First-principles data

When undoped ZnGeAs2 (I-42d) is measured, the band gap is 1.15 eV. Calculations on a Bi<sub>As</sub> center in chalcopyrite zinc germanium arsenide (on 1 of 16 sublattice sites) with GW (G₀W₀@HSE06) yield a calculated widest band gap in the vicinity of the Fermi level of 0.956 eV and a calculated energy gap between occupied and unoccupied states of 0.956 eV.
With HSE06 hybrid DFT, we obtain for C substituting for Sn in SnGe2Si5 [Amm2] (1 in 4) a calculated widest band gap in the vicinity of the Fermi level of 0.829 eV and a calculated energy gap between occupied and unoccupied states of 0.829 eV.
Calculations on monoclinic ordered BiSbS<sub>0.5</sub>Te<sub>2.5</sub> [Cm, no. 8] with MN12-SX yield a calculated widest band gap in the vicinity of the Fermi level of 0.838 eV and a calculated energy gap between occupied and unoccupied states of 0.838 eV.
In the lab, undoped Zn2GeO4 (R-3) shows a band gap of 4.68 eV. With HSE06 hybrid DFT, we obtain for Sn substituting for Ge in Zn2GeO4 [I41/amd] (1 in 4) (remark: doubtful) a calculated widest band gap in the vicinity of the Fermi level of 3.029 eV.
When undoped CdSnO3 (ilmenite, R-3) is measured, the band gap is 3.07 eV. With optB86b-vdW, we obtain for a Be<sub>Sn</sub> center in ilmenite-type cadmium metastannate (on 1 of 8 sublattice sites) a calculated widest band gap in the vicinity of the Fermi level of 1.092 eV and a calculated energy gap between occupied and unoccupied states of 0.114 eV.
As measured, undoped V2O5 (Pmmn) has a band gap of 2.3 eV. Calculations on a Te<sub>V</sub> center in alpha-vanadium pentoxide [Pmmn, no. 59] (on 1 of 8 sublattice sites) with PBEsol+U yield a calculated widest band gap in the vicinity of the Fermi level of 1.153 eV and a calculated energy gap between occupied and unoccupied states of 0.338 eV.
Calculations on monoclinic MgCd<sub>2</sub>SeTe<sub>2</sub> [Cm, no. 8] with r2SCAN+D4 yield a calculated widest band gap in the vicinity of the Fermi level of 1.550 eV and a calculated energy gap between occupied and unoccupied states of 1.550 eV.
With PBE0, we obtain for monoclinic Mg<sub>2</sub>Ag<sub>4</sub>Ga<sub>2</sub>OF<sub>13</sub> [Pm, no. 6] (pair arrangement: intermediate) a calculated widest band gap in the vicinity of the Fermi level of 1.812 eV, a calculated energy gap between occupied and unoccupied states of 1.612 eV, a cell spin magnetic moment of 2 Bohr magnetons and a maximum local spin moment of 0.507 Bohr magnetons.
As measured, Sc2Se3 (Fddd) has a band gap of 2.13 eV. With AM05, we obtain for monoclinic scandium(III) selenide (Sc<sub>2</sub>Se<sub>3</sub>) [C2/c, no. 15] a calculated widest band gap in the vicinity of the Fermi level of 0.524 eV and a calculated energy gap between occupied and unoccupied states of 0.524 eV.
With vdW-DF-cx, we obtain for trigonal Cd<sub>3</sub>SSe<sub>2</sub> [P31m, no. 157] a calculated widest band gap in the vicinity of the Fermi level of 0.577 eV and a calculated energy gap between occupied and unoccupied states of 0.577 eV.
With revPBE0, we obtain for a B<sub>Ga</sub> center (site 2 of 7) in monoclinic ordered Ga<sub>0.875</sub>Al<sub>0.125</sub>P [Cm, no. 8] (14.3% B doping) a calculated widest band gap in the vicinity of the Fermi level of 2.004 eV and a calculated energy gap between occupied and unoccupied states of 2.004 eV.
With r2SCAN+D3(BJ), we obtain for an In<sub>Cd</sub> center in orthorhombic CdZn<sub>2</sub>S<sub>3</sub> [Imm2, no. 44] (on 1 of 5 sublattice sites) a calculated widest band gap in the vicinity of the Fermi level of 1.850 eV and a calculated energy gap between occupied and unoccupied states of 0.000 eV.
Calculations on a neutral O interstitial in Cs4FeO3 [P-1] (32-atom cell) with r2SCAN meta-GGA yield a calculated widest band gap in the vicinity of the Fermi level of 0.784 eV and a calculated energy gap between occupied and unoccupied states of 0.520 eV.
With HSE06 hybrid DFT, we obtain for orthorhombic BaCaZnTe<sub>3</sub> [Cmcm, no. 63] a calculated widest band gap in the vicinity of the Fermi level of 2.111 eV and a calculated energy gap between occupied and unoccupied states of 2.111 eV.
With DD-r2SCANH, we obtain for a neutral Sb<sub>In</sub> center in orthorhombic ordered In<sub>0.25</sub>Al<sub>0.75</sub>P<sub>0.5</sub>Sb<sub>0.5</sub> [Cmm2, no. 35] (32-atom host supercell) a calculated widest band gap in the vicinity of the Fermi level of 0.740 eV and a calculated energy gap between occupied and unoccupied states of 0.740 eV.
With r2SCAN+D3(BJ), we obtain for an As<sub>Bi</sub> center in cubic La<sub>3</sub>Cu<sub>3</sub>Bi<sub>4</sub> [I-43d, no. 220] (on 1 of 16 sublattice sites) a calculated widest band gap in the vicinity of the Fermi level of 0.454 eV and a calculated energy gap between occupied and unoccupied states of 0.454 eV.